First-principles data

- FeCo(010) in Cmmm, #65, film thickness 10.0 Å: LDA magnetization M 2.13 μ_B/atom
- bismuth chromite in R32, #155: HSE03 magnetization M 0.60 μ_B/atom; vs measured: BiCrO3 (C2/c): saturation moment per atom 0.01 μB (in a saturating field, approximate weak net moment of antiferromagnet, below 120 K)
- PdMnTe2(11-20) in P-3m1, #164, film thickness 6.2 Å: PBEsol magnetization M 0.82 μ_B/atom
- face-centered cubic cobalt: WC magnetization M 1.62 μ_B/atom; vs measured: saturation moment per atom 1.7 μB (close-packed cubic)
- rhombohedral BiFeO3 in R3c: PBE (remark: not the ground state) magnetization M 0.79 μ_B/atom; vs measured: BiFeO3 (perovskite): saturation moment per atom 0.01 μB (in a saturating field, 5 K, weak ferromagnetism of canted antiferromagnet, epitaxial film, SQUID magnetometry)
- Cu3Mn2 in C2/m, #12: PBEsol magnetization M 1.29 μ_B/atom
- NiCo2Fe3(010) in Cmmm, #65, film thickness 11.7 Å: PBE magnetization M 2.08 μ_B/atom
- Heusler GaMnCo2(110), film thickness 6.0 Å: PBEsol magnetization M 1.12 μ_B/atom
- MnNb2TiP2 in Pmn21, #31: r2SCAN+rVV10 magnetization M 0.39 μ_B/atom
- L12 NiFe3(111), film thickness 8.0 Å: vdW-DF magnetization M 2.08 μ_B/atom
- hexagonal Gd2O3 in P-3m1, (0001) surface, 11.7 Å film: PBEsol magnetization M 2.80 μ_B/atom
- L12 FeNi3: vdW-DF-cx magnetization M 1.19 μ_B/atom; vs measured: saturation moment per atom 1.22 μB (single crystal, 300 K, atomically ordered, volume magnetization)
- chromium tribromide in R-3, #148, 2D form, 2L: LDA+U magnetization M 0.75 μ_B/atom
- chromium triiodide, 2D form: PBEsol magnetization M 0.75 μ_B/atom
- iron diantimonide, (010)-oriented film, thickness of about 13 Å, with substitution of the outermost Sb by Sn: PBE magnetization M 0.25 μ_B/atom
- nickel: PBEsol magnetization M 0.66 μ_B/atom; vs measured: saturation moment per atom 0.61 μB (fcc, 0 K)
- CeAsS(100) in P4/nmm, #129, film thickness 3.9 Å: PBE magnetization M 0.22 μ_B/atom
- Fe4Mn3 in R-3m, #166: PBEsol magnetization M 1.59 μ_B/atom
- MnCdTe2 in P312, #149: r²SCAN (remark: not the ground state) magnetization M 1.25 μ_B/atom
- CoFeP2S6 in C2, #5: rev-vdW-DF2 magnetization M 0.50 μ_B/atom
- cobalt antimonate(100) in P42/mnm, #136, film thickness 7.0 Å: PBEsol magnetization M 0.34 μ_B/atom
- VHfO4, (010)-oriented film, film thickness ca. 13 Å, Miller indices {110} referred to the underlying tetragonal lattice: LDA magnetization M 0.17 μ_B/atom
- L10 NiCu: r²SCAN (remark: doubtful) magnetization M 0.18 μ_B/atom
- CoMnLi2As2 in P-4m2, #115: r²SCAN magnetization M 0.82 μ_B/atom
- NiFe in P-6m2, (11-20) surface, 8.8 Å film: PBE magnetization M 1.73 μ_B/atom
- nickel disilicide, (111)-oriented film, thickness of about 9 Å, with substitution of the outermost Si by W: LDA magnetization M 0.00 μ_B/atom
- Ni2Co4Rh(11-20) in R3m, #160, film thickness 5.1 Å: PBE magnetization M 1.38 μ_B/atom
- CdI2-type iron(II) bromide in P-3m1, #164: PBE magnetization M 1.33 μ_B/atom; vs measured: saturation moment per atom 1.416 μB (in a saturating field, 4.2 K, magnetization above the metamagnetic transition at 3.15 T)
- NiPt2Co(110) in Pmmm, #47, film thickness 4.4 Å: PBE magnetization M 0.97 μ_B/atom
- FePd3 in Pmmm: r²SCAN magnetization M 1.05 μ_B/atom; vs measured: FePd3 (Pm-3m): saturation moment per atom 1.147 μB (experimental moment per unit cell)
- Bi2Mg2Eu(0001) in P-3m1, #164, film thickness 15.3 Å: PBEsol magnetization M 1.40 μ_B/atom
- Pd6CoMn in P4/mmm, #123: WC magnetization M 0.95 μ_B/atom